Calculated properties

HSE06 run on (110) SrAuAs surface (I41md), film 4.6 angstroms in thickness finished: calculated direct band gap = 0.592 eV
PBEsol run on BaCaAsF, (101)-oriented film, approximately 8 Å thick, indexed in the ordered unit cell, with Pb on the outermost Ca sites finished: calculated direct band gap = 0.972 eV
HSE06 run on LaSe2 (P21/c) finished: calculated direct band gap = 1.280 eV
LDA run on (11-20) ordered Cd0.25Zn0.75S0.5Te0.5 surface (P3m1), film 4.1 angstroms in thickness finished: calculated direct band gap = 2.555 eV
PBEsol run on BiIn2GaS6 (P21/m), (010) surface, 5.7 Å film finished: calculated direct band gap = 1.556 eV
HSE06 run on (11-20) Ca2AuO2Br surface (R-3m), film 5.7 angstroms in thickness finished: calculated direct band gap = 3.361 eV
HLE17 run on Cu2CrSe4 (I-42m), ultrathin sheet, 2L (remark: doubtful: the gap is so narrow that the bands may be crossed or inverted) finished: calculated direct band gap = 0.561 eV
HSE06 run on RbGeF2Cl (P21/m) finished: calculated direct band gap = 4.832 eV
HISS run on (100) ScAlO3 perovskite surface, film 7.8 angstroms in thickness finished: calculated direct band gap = 5.619 eV
PBEsol run on CsH (P63/mmc), (10-10) surface, 18.6 Å film finished: calculated direct band gap = 1.519 eV [lab value: CsH (Fm-3m): band gap = 4.4 eV (at zero pressure)]
LAK run on wolframite-type MgWO4 (P2/c), (001) surface, 7.4 Å film finished: calculated direct band gap = 3.309 eV [lab value: MgWO4 (P2/c): optical gap = 4.17 eV (at an unstated temperature, by ultraviolet–visible spectroscopy, on a sample made by solid-state reaction)]
HISS+SOC run on ordered W0.5Mo0.5S1.5Se0.5 (Pmc21), ultrathin sheet, 2L finished: calculated direct band gap = 1.699 eV